Task: estimate the SevenNet-0 (machine-learned potential) result for Mg<sub>3</sub>S<sub>3</sub>Se<sub>2</sub>Zn<sub>2</sub> (R3m).
Answer: V/N 23 Å³ per atom

Q: What does r²SCAN-L give for intermetallic MnRhPtIn (F-43m)?
A: The V/N is 16 Å³ per atom.

Q: What does PET-OMat-S (machine-learned potential) give for Ta2VMnCo2 (C2/m)?
A: The V/N is 13 Å³ per atom.

Task: estimate the PET-OMAD-S (machine-learned potential) result for Mg4RhAg (P4/mmm) (at 1.5 GPa).
Answer: V/N 17 Å³ per atom

In the lab, SnSe (Fm-3m) shows a volume of 27.27 Å³/atom (diffraction).
Task: estimate the rVV10 result for α-SnSe (Pnma).
Answer: V/N 29 Å³ per atom

Task: estimate the DFT (PBEsol) result for H<sub>4</sub>Lu<sub>4</sub>S<sub>2</sub>SeTe (C2/m).
Answer: V/N 15 Å³ per atom

Task: estimate the BLYP result for cesium sodium cadmium telluride (CsNaCdTe<sub>2</sub>) (I-4m2).
Answer: V/N 41 Å³ per atom

Task: estimate the BEEF-vdW result for intermetallic Zr<sub>2</sub>NbVW<sub>2</sub> (C2/m).
Answer: V/N 19 Å³ per atom

Task: estimate the PET-MAD-S 1.6 (machine-learned potential) result for FGeSr (R-3m).
Answer: V/N 21 Å³ per atom

Task: estimate the PET-OMat-S (machine-learned potential) result for Y5ScN4 (C2/m).
Answer: V/N 18 Å³ per atom

Task: estimate the MACE-MPA-0 (machine-learned potential) result for lanthanum palladium silver germanide (La<sub>2</sub>PdAgGe<sub>2</sub>) (P-6m2).
Answer: V/N 24 Å³ per atom

Q: What does DFT (LDA) give for intermetallic Nb<sub>3</sub>Cu<sub>2</sub>Al (P4/mmm)?
A: The V/N is 15 Å³ per atom.

Q: What does DFT (PBEsol) give for Pd3FeCu2 (P4/mmm)?
A: The V/N is 13 Å³ per atom.

Q: What does DFT (r2SCAN) give for intermetallic NaSrCdBi (F-43m)?
A: The V/N is 31 Å³ per atom.

Q: What does GFN1-xTB (tight binding) give for ordered Sn<sub>0.5</sub>Ge<sub>0.5</sub> (R-3m) ((0001)-plane biaxial strain: -2%)?
A: The V/N is 28 Å³ per atom.

Q: What does vdW-DF3-opt2 give for CdZn2STe2 (I-4m2)?
A: The V/N is 27 Å³ per atom.

In the lab, SnSe2 (P-3m1) shows a volume of 25.73 Å³/atom (diffraction).
Task: estimate the vdW-DF3-opt2 result for tin selenide (SnSe<sub>2</sub>) (Pbcn).
Answer: V/N 27 Å³ per atom

Task: estimate the PET-OMAD-S (machine-learned potential) result for Ag<sub>2</sub>GeMgS<sub>2</sub>Se<sub>2</sub> (Fmm2).
Answer: V/N 23 Å³ per atom

Q: What does DFT (LDA) give for cesium indium selenide (CsInSe<sub>2</sub>) (C2/c)?
A: The V/N is 34 Å³ per atom.

Task: estimate the DFT (LDA) result for intermetallic LiYAuTl (F-43m).
Answer: V/N 19 Å³ per atom

Q: What does DFT (LDA) give for defect chalcopyrite Al<sub>2</sub>CdTe<sub>4</sub>?
A: The V/N is 31 Å³ per atom.

Measurements on Br3CsPb (Pnma) find a volume of 39.66 Å³/atom (293 K, diffraction).
Task: estimate the r²SCAN+rVV10+SOC result for orthorhombic Br<sub>3</sub>CsPb.
Answer: V/N 37 Å³ per atom

Q: What does DFT (r2SCAN) give for zirconium cobalt phosphide (ZrCo<sub>2</sub>P<sub>2</sub>) (P-3m1)?
A: The V/N is 14 Å³ per atom.

Task: estimate the DFT (LDA) result for BiITe (P3m1).
Answer: V/N 36 Å³ per atom